{"compound": "Ir3 La1 Mg2", "space_group": "P6/mmm, hexagonal", "method": "GGA-PBE", "mass density [g/cm^3]": 11.22, "energy relative to competing phases [meV atom⁻¹]": 169, "energy of cohesion [eV per atom]": 5.22, "N(E_F) [per eV per atom]": 0.69}
{"compound": "ScGaO3", "space_group": "P63cm", "method": "r2SCAN, of the electrons alone, at long wavelengths", "refractive index": 2.042, "optical birefringence": 0.015}
{"compound": "Au1 Cs1 Pt2", "space_group": "R-3m, rhombohedral", "method": "r²SCAN", "magnetization M [Bohr magnetons per atom]": 0.00}
{"compound": "Co1 H1 O2", "space_group": "R-3m, rhombohedral", "method": "r2SCAN+rVV10", "calculated bandgap energy [eV]": 1.68}
{"compound": "Br1 Te1 Y1", "space_group": "Cmcm, orthorhombic", "method": "r2SCAN+D4", "calculated smallest direct band-gap energy E_g,dir [eV]": 1.93}
{"compound": "Ge1 P1 Ru2 Th1", "space_group": "I4mm, tetragonal", "method": "r²SCAN", "magnetization M [Bohr magnetons per atom]": 0.00}
{"compound": "Pd3 Tl1", "space_group": "Pm-3m, cubic", "method": "GGA-PBE", "magnetization M [Bohr magnetons per atom]": 0.00}
{"compound": "La4 Sn1", "space_group": "I4/m, tetragonal", "method": "r2SCAN+rVV10", "magnetization M [Bohr magnetons per atom]": 0.00}
{"compound": "Ba1 K1 Pt4", "space_group": "F-43m, cubic", "system": "(100) surface plane", "method": "GGA-PBE", "specific surface energy [J m-2]": 0.92}
{"compound": "Ca2 Hf1 Se4", "space_group": "Fd-3m, cubic", "method": "r²SCAN", "calculated smallest direct band-gap energy E_g,dir [eV]": 2.83}
{"compound": "Gd1 Pb1 Pt1", "space_group": "P-62m, hexagonal", "method": "r²SCAN", "cell volume per atom [A^3/atom]": 23.1}
{"compound": "AgScSn2S6", "space_group": "R3", "method": "r²SCAN", "magnetization M [Bohr magnetons per atom]": 0.00}
{"compound": "F–Si–Si–OH dimer with S inserted into the dimer bond", "method": "VASP (PBE, initial state)", "Si 2p CLS (right atom) [eV]": 0.51}
{"compound": "As1 Pa3", "space_group": "Pm-3m, cubic", "method": "GGA-PBE", "cell volume per atom [A^3/atom]": 22.2}
{"compound": "Si: silicon with 1 C, 1 O, 1 Si and 1 H added, structure b9cea7", "method": "Our DFT code (PBEsol)", "E_rel (start = 0) [eV]": 0.04}
{"compound": "CaScSi", "space_group": "Pnma", "method": "r²SCAN", "mass density [g/cm^3]": 2.61, "energy relative to competing phases [meV atom⁻¹]": 88, "energy of cohesion [eV per atom]": 4.16, "N(E_F) [per eV per atom]": 0.60}
{"compound": "Br2 Cd1", "space_group": "P-3m1, trigonal", "method": "r2SCAN+rVV10", "enthalpy of formation [eV per atom]": -1.05, "expt.": "Br2 Cd1 (R-3m): formation enthalpy = -75.8 kcal/mol (298 K)"}
{"compound": "350 °C-annealed GaSb with an AlSb content of 40% and zinc doping of 10^18 cm⁻³ (growth conditions: 520 °C, anion share 0.5, 10^−3 bar hydrogen)", "method": "Our DFT code (r2SCAN)", "decimal logarithm of the hole number density per cubic centimetre": 17.93, "log₁₀(solubility/cm⁻³)": 20.45, "supersaturation expressed as a chemical potential difference [eV]": -0.845}
{"compound": "ThP2S6", "space_group": "P42/m", "method": "r²SCAN", "magnetization M [Bohr magnetons per atom]": 0.00}
{"compound": "pucherite (BiVO4)", "method": "HSE", "calculated smallest direct band-gap energy E_g,dir [eV]": 3.66}
{"compound": "Sc3Zr", "space_group": "I4/mmm", "method": "GGA-PBE", "mass density [g/cm^3]": 3.93, "energy relative to competing phases [meV atom⁻¹]": 44, "energy of cohesion [eV per atom]": 4.61, "N(E_F) [per eV per atom]": 1.51}
{"compound": "Ge2 Si1 V4 Zn1", "space_group": "I4/mcm, tetragonal", "method": "r²SCAN", "cell volume per atom [A^3/atom]": 13.8}
{"compound": "Cl4 Cs3 Tl1", "space_group": "Im-3m, cubic", "method": "r2SCAN+rVV10", "mass density [g/cm^3]": 4.77, "energy relative to competing phases [meV atom⁻¹]": 19, "energy of cohesion [eV per atom]": 3.28}
{"compound": "Ba1 Cu1 Si1", "space_group": "P6_3/mmc, hexagonal", "system": "(10-12) surface plane", "method": "GGA-PBE", "workfunction [eV]": 2.98}
{"compound": "Ca3 O8 V2", "space_group": "C2/c, monoclinic", "method": "HSE", "calculated smallest direct band-gap energy E_g,dir [eV]": 5.16, "expt.": "Ca3 O8 V2 (R3c): optical gap = 3.55 eV (powder, UV-vis diffuse reflectance onset)"}
{"compound": "Au2 Ta1", "space_group": "P4/nmm, tetragonal", "system": "(001) surface plane", "method": "r²SCAN", "workfunction [eV]": 4.91}
{"compound": "Ga3 Ge2 Ir1 Sc3", "space_group": "P-62m, hexagonal", "method": "r²SCAN", "mass density [g/cm^3]": 7.25, "energy relative to competing phases [meV atom⁻¹]": -50, "energy of cohesion [eV per atom]": 4.79, "N(E_F) [per eV per atom]": 0.24}
{"compound": "three-coordinate F in the HfO2 layer of a HfO2 (4.6 nm)/SiO2 (1.6 nm) gate stack with an interface dipole of +0.2 V", "method": "GGA-PBEsol", "equivalent SiO₂ thickness [nm]": 2.64}
{"compound": "CuS", "space_group": "P63mc", "system": "(10-10) surface", "method": "r²SCAN", "workfunction [eV]": 6.06}
{"compound": "BP, doped with 10^18.45 cm⁻³ Be, grown at 1100 °C with anion share 1", "method": "VASP (PBEsol with hybrid band edges)", "decimal logarithm of the hole number density per cubic centimetre": 18.18, "log10 of the compensating charge concentration in cm⁻³": 16.12, "supersaturation expressed as a chemical potential difference [eV]": 0.0836}
{"compound": "ZrN/1.8 nm HfO2/0.7 nm SiO2 (cap plane: 1 Zr, O-plane vacancies: 3, contact-plane vacancies: 4, 2nd plane: 1 C)", "method": "PBEsol interface line-up with HSE06 oxide band edges", "metal gate EWF [eV]": 4.31}
{"compound": "Br1 Lu1 Te1", "space_group": "Pmmn, orthorhombic", "method": "r2SCAN+D4", "calculated smallest direct band-gap energy E_g,dir [eV]": 1.68}